1. PtSi<sub>2</sub>As<sub>2</sub> (P2<sub>1</sub>/c): r2SCAN meta-GGA incompressibility 121 GPa
2. LiMgCuSn(111) surface (F-43m): r2SCAN meta-GGA surface energy σ 0.46 J/m2
3. AlN (Pbam): r2SCAN meta-GGA V/N 10.5 A^3/atom [experiment: AlN (P63mc): volume 10.43 Å³/atom (diffraction)]
4. Ba<sub>2</sub>CaAl<sub>2</sub>O<sub>6</sub> (R-3m): HSE06 hybrid DFT theoretical min. direct gap 5.51 eV
5. OsSiS (Pmn21), (112) surface: r2SCAN meta-GGA (remark: may be polar) surface energy σ 1.65 J/m2
6. AuOCl (R-3): r2SCAN meta-GGA calculated density 7.08 g/cm^3, decomposition energy ΔE<sub>d</sub> (compound minus competing phases) -29 meV per atom, cohesive energy per atom 2.81 eV per atom
7. CoPtP4 (P21/c), (100) surface, no spin: r2SCAN meta-GGA surface energy σ 1.25 J/m2
8. Ba<sub>6</sub>PtGeBi(12-30) surface (P-6): r2SCAN meta-GGA (remark: perhaps lowered by a distortion) surface energy σ 0.41 J/m2
9. In<sub>7</sub>HfO<sub>12</sub> (R-3): r2SCAN meta-GGA ρ(300 K) 20.5 uOhm cm
10. In<sub>2</sub>Sb<sub>4</sub>Te (R-3m): r2SCAN meta-GGA plasma frequency anisotropy ω<sub>p</sub>,mid/ω<sub>p</sub>,max along the principal axes 1, α<sub>sol</sub> (flat surface) 27 %, daylight transmittance at a film thickness of 10 nm 16 %, −Re(ε)/Im(ε) at a wavelength of 350 nm 1.57, power reflection coefficient at 350 nm 74 %, absolute reflectance anisotropy between polarizations at 350 nm 1 points
11. LiCaAg<sub>2</sub> (Fm-3m): r2SCAN meta-GGA magnetic moment per atom 0.00 μB/atom
12. Zn<sub>2</sub>PtO<sub>3</sub> (P-4m2): HSE06 hybrid DFT theoretical energy gap 0.26 eV
13. Tl2Pt3Sb2O12 (C2/m), temperature: 300: Boltzmann equation in PET-MAD, on a structure that the potential relaxed and DFT didn't off-diagonal share of the lattice thermal conductivity at room temperature in an MLIP-based BTE calculation 3.00 %, four-phonon scattering fraction for heat-carrying phonons at room temperature (BTE, MLIP) 12.0 %, cutoff MFP giving half of the total lattice thermal conductivity at room temperature by the BTE with a machine-learned force field 188.7 nm, a-axis lattice thermal conductivity at room temperature (BTE, machine-learned potential) 70.02 W/(m·K), lattice thermal conductivity along the b axis at room temperature from the Boltzmann transport equation with a machine-learning potential 59.78 W/(m·K), phonon thermal conductivity along the c axis at room temperature from the BTE with an ML potential 1.80 W/(m·K)
14. GeSi<sub>2</sub>O<sub>6</sub> (P3<sub>2</sub>): r2SCAN meta-GGA incompressibility 42 GPa
15. Mg3Zr8N11 (R-3m): r2SCAN meta-GGA V/N 11.7 A^3/atom
16. ordered Na<sub>2</sub>PdTe<sub>0.5</sub>SeS<sub>0.5</sub>(001) surface (Cm): r2SCAN+rVV10 surface energy σ 0.29 J/m2
17. LuYGeAs (R3m), spin-orbit: if heavy: Ziman's formula (on r2SCAN's electron-phonon coupling, with PBEsol's spin-orbit correction) r2SCAN phonon-limited temperature coefficient of resistivity α at room temperature with any correction for spin-orbit coupling 0.350 % per K
18. SmBi (Fm-3m): r2SCAN meta-GGA (remark: 4f moments left out) magnetic moment per atom 0.00 μB/atom
19. Ga2Se5 (Pnn2): r2SCAN+rVV10 ΔE<sub>f</sub> -0.48 eV per atom
20. Ta<sub>5</sub>ZnGe<sub>2</sub> (I4/mcm): r2SCAN meta-GGA √⟨v_F²⟩ 3.92 10⁵ m/s, ω<sub>p</sub>,a 3.30 eV, intraband plasma frequency for b-axis polarisation 3.30 eV, plasma frequency for light polarized along c 2.84 eV
21. spinel MgCo<sub>2</sub>O<sub>4</sub>: r2SCAN+U+rVV10 V/N 9.4 A^3/atom
22. Zr<sub>3</sub>C<sub>2</sub>N(01-13) surface (P-3m1): r2SCAN meta-GGA surface energy σ 2.00 J/m2
23. Al<sub>5</sub>Nb<sub>3</sub>O<sub>12</sub> (P6<sub>3</sub>/mmc): r2SCAN+rVV10 shear modulus μ 137 GPa, Young's modulus 348 GPa
24. CsCu<sub>3</sub>Se<sub>3</sub>(0001) surface (P6<sub>3</sub>/mcm): r2SCAN+rVV10 surface energy σ 0.15 J/m2
25. Ba<sub>3</sub>Nb<sub>6</sub>Si<sub>4</sub>O<sub>26</sub> (P31m): HSE06 hybrid DFT theoretical energy gap 4.34 eV
26. Ba3LaInP4 (P-43n, cubic): HSE06 hybrid DFT V/N 31.2 A^3/atom
27. LuS<sub>2</sub>(100) surface (P2<sub>1</sub>/c): r2SCAN+rVV10 surface energy σ 0.80 J/m2
28. Ca<sub>5</sub>Mg<sub>12</sub>Al<sub>12</sub> (I-43m): r2SCAN meta-GGA hyperbolic window width ΔE 0.00 eV, C* value in CIELAB colour space 1, L* 89, a* value 1, CIELAB yellow-blue coordinate b* -1, lowest plasma energy E<sub>p</sub> over electric-field directions 3.27 eV
29. CuBe<sub>2</sub>GaSe<sub>4</sub> (I-4), temperature: 300: r2SCAN+rVV10 max. principal κ<sub>L</sub> (300 K, BTE, r2SCAN) 15.81 W/(m·K), isotopically pure average lattice thermal conductivity at room temperature (r2SCAN, BTE) 16.19 W/(m·K), Γ<sub>4ph</sub>/Γ<sub>total</sub> of heat-carrying phonons at room temperature (r2SCAN, BTE) 8.4 %, Λ<sub>50</sub> at room temperature (phonon BTE, r2SCAN) 265.2 nm, r2SCAN phonon thermal conductivity in the a direction at room temperature from Boltzmann transport theory 15.81 W/(m·K), lattice thermal conductivity along the b axis at room temperature (BTE, r2SCAN) 15.81 W/(m·K)
30. La<sub>2</sub>HgO<sub>4</sub> (P-3m1): r2SCAN meta-GGA incompressibility 100 GPa
31. CuTaO<sub>3</sub> (C2/m), temperature: 300, mass of: Cu, mass: 254.0: Boltzmann equation in PET-MAD, on a structure that the potential relaxed and DFT didn't, with Cu's mass set to 254 average lattice thermal conductivity at room temperature from the Boltzmann transport equation (machine-learned potential, mass of one element changed) 2.26 W/(m·K), lattice thermal conductivity along the most conductive direction at room temperature from the Boltzmann transport equation (machine-learned potential, atomic mass of one element changed) 3.67 W/(m·K), smallest principal value of the MLIP-based BTE lattice thermal conductivity tensor at room temperature with the mass of one element artificially altered 1.37 W/(m·K), ratio of κ<sub>ph</sub> along the most conductive direction to that along the least conductive at room temperature with one element assigned a different mass (Boltzmann transport, ML force field) 2.67, MLIP-BTE mean phonon thermal conductivity κ<sub>ph</sub> at room temperature with no isotopic disorder and the atomic mass of one element replaced 2.29 W/(m·K), MLIP-BTE average phonon linewidth normalized by frequency at room temperature with mass substitution on one element 2.90 %
32. In2S3 (P63mc): r2SCAN+rVV10 ΔE<sub>f</sub> -0.74 eV per atom [experiment: In2S3 (I41/amd): formation enthalpy -355.8 kJ/mol (298 K)]